First-principles data

Experiment gives Si (Fd-3m) a volume of 20.02 Å³/atom (diffraction). We ran SCC-DFTB (tight binding) on hexagonal diamond Si and found that its volume is 20.4 Å³ per atom.